Calculated properties

When orthorhombic SiSe2 [Ibam] is calculated with AK13, the theoretical widest gap near the Fermi level is 2.751 eV and the theoretical gap between filled and empty levels is 2.751 eV. Measurements on SiSe2 (phase not stated) find a band gap of 2.4 eV.
When a Mg dopant on a Sc site (site 2 of 2) in YSc2GaN4 [Pm] (1 of 8 replaced) is calculated with hybrid DFT (HSE06) (remark: doubtful: the moment doesn't fit the electron count, so bands are partly filled on this k-mesh), the theoretical widest gap near the Fermi level is 2.266 eV, the theoretical gap between filled and empty levels is 0.000 eV, the net spin moment of the cell is 0.750 μB and the largest spin moment on one atom is 0.205 μB.
When Cu substituting for Zn (site 2 of 2) in MgZn7O8 [I-4m2] (1 in 14) is calculated with hybrid DFT (HSE06), the theoretical widest gap near the Fermi level is 2.404 eV, the theoretical gap between filled and empty levels is 2.404 eV, the net spin moment of the cell is 1 μB and the largest spin moment on one atom is 0.784 μB.
We ran hybrid DFT (HSE06) on NiC2N2S2 [C2/m] and found that its theoretical widest gap near the Fermi level is 2.769 eV, its theoretical gap between filled and empty levels is 2.769 eV and its largest spin moment on one atom is 1.567 μB. In experiments on NiC2N2S2 (C2/m), the band gap is 2.5 eV (powder, diffuse reflectance) and the ordered moment is 1.75 μB (for Ni, at 1.5 K, by neutron diffraction, on a powder).
When Ir substituting for Y in rock-salt YN [Fm-3m] (1 in 16) is calculated with hybrid DFT (HSE06), the theoretical widest gap near the Fermi level is 1.797 eV and the theoretical gap between filled and empty levels is 1.797 eV. In experiments on undoped YN (Fm-3m), the band gap is 1.5 eV.
We ran evGW0@r2SCAN on a Ga dopant on a Ge site in SnHfGe2O7 [C2] (16.7% Ga-doped) and found that its theoretical widest gap near the Fermi level is 2.247 eV and its theoretical gap between filled and empty levels is 2.159 eV.
When a P dopant on a Sb site in InAl3As2Sb2 [P-4m2] (1 of 8 replaced) is calculated with DFT (r2SCAN), the theoretical widest gap near the Fermi level is 1.297 eV and the theoretical gap between filled and empty levels is 1.297 eV.
When Cs2Li4AsSb [Pmm2] is calculated with hybrid DFT (HSE06), the theoretical widest gap near the Fermi level is 1.233 eV and the theoretical gap between filled and empty levels is 1.233 eV.
We ran DFT (PBEsol) on a neutral Te-on-S antisite in SrLaAgS2Te [Cmcm] (36-atom cell) and found that its theoretical widest gap near the Fermi level is 1.052 eV and its theoretical gap between filled and empty levels is 1.052 eV.
We ran hybrid DFT (HSE06) on neutral As on the Al site (next to 1 As and 3 Sb) in In2Al2AsSb3 [Pm] (simulation box of 32 atoms) and found that its theoretical widest gap near the Fermi level is 0.325 eV and its theoretical gap between filled and empty levels is 0.325 eV.
When a Se dopant on an I site in Cs2LiCrI6 [P-3m1] (1 of 18 replaced) is calculated with DD-r2SCANH (remark: doubtful: the run may have ended in a false, metastable or unconverged electronic or spin state), the theoretical widest gap near the Fermi level is 2.245 eV, the theoretical gap between filled and empty levels is 2.245 eV and the net spin moment of the cell is 10 μB.
We ran DFT (LDA) on a Cd dopant on an In site (site 2 of 2) in In2B5N7 [Cm] (25% Cd-doped) (remark: doubtful: the cells may differ in a second way, such as a distortion that only some of them made, so their differences needn't come from the stated change) and found that its theoretical widest gap near the Fermi level is 0.770 eV.
We ran r2SCAN+rVV10 on a neutral In-on-Si antisite in Cu2In2SiS6 [Cc] (44-atom cell) and found that its theoretical widest gap near the Fermi level is 0.854 eV and its theoretical gap between filled and empty levels is 0.000 eV.
When a Se dopant on a S site (next to 5 Pb and 1 Sn) in Pb6SnS7 [R-3] (14.3% Se-doped) is calculated with RS-DDH+SOC (remark: doubtful: the cells may differ in a second way, such as a distortion that only some of them made, so their differences needn't come from the stated change), the theoretical widest gap near the Fermi level is 0.322 eV and the theoretical gap between filled and empty levels is 0.322 eV.
We ran r2SCAN+D4 on an In dopant on a Si site in SiS2 [P2_1/c] (1 of 12 replaced) and found that its theoretical widest gap near the Fermi level is 3.208 eV and its theoretical gap between filled and empty levels is 0.000 eV.
When Y2Cu2O5 [Pnma] is calculated with HISS, the theoretical widest gap near the Fermi level is 3.338 eV and the theoretical gap between filled and empty levels is 0.364 eV.
We ran HISS on Sn substituting for Bi in Ca4NBiSe [Cmcm] (1 in 4) and found that its theoretical widest gap near the Fermi level is 1.083 eV, its theoretical gap between filled and empty levels is 0.000 eV, its net spin moment of the cell is 1 μB and its largest spin moment on one atom is 0.319 μB.
When Ga5PSb4 [I-4] is calculated with TASK, the theoretical widest gap near the Fermi level is 1.102 eV and the theoretical gap between filled and empty levels is 1.102 eV.
When Al2Se3 [P3m1] is calculated with TASK, the theoretical widest gap near the Fermi level is 2.597 eV and the theoretical gap between filled and empty levels is 2.597 eV. Measurements on Al2Se3 (defect wurtzite, P63mc) find a band gap of 3.1 eV (300 K).
When a Sb dopant on a Cu site in CuBC4N4 [P-43m] (1 of 4 replaced) is calculated with DD-RSH-CAM, the theoretical widest gap near the Fermi level is 3.590 eV and the theoretical gap between filled and empty levels is 3.590 eV.
When Hg substituting for Zn in MgZn2O3 [I4/mmm] (1 in 10) is calculated with hybrid DFT (HSE06), the theoretical widest gap near the Fermi level is 2.433 eV and the theoretical gap between filled and empty levels is 2.433 eV. Experimentally, MgZn2O3 (alloy, P63mc) has a band gap of 3.99 eV (film, optical transmission).
We ran DFT (PBEsol) on a neutral S monovacancy (site 1 of 2) in Cd3STe2 [P3m1] (simulation box of 48 atoms) and found that its theoretical widest gap near the Fermi level is 0.553 eV and its theoretical gap between filled and empty levels is 0.553 eV.
We ran hybrid DFT (HSE06) on a neutral Rb interstitial in Rb2PdCl3I [Amm2] (simulation box of 28 atoms) (remark: doubtful) and found that its theoretical widest gap near the Fermi level is 2.102 eV.
We ran hybrid DFT (HSE06) on a Na dopant on a Ba site in Ruddlesden-Popper Ba2ZrO4 [I4/mmm] (1 of 10 replaced) and found that its theoretical widest gap near the Fermi level is 4.446 eV, its theoretical gap between filled and empty levels is 0.000 eV and its largest spin moment on one atom is 0.072 μB.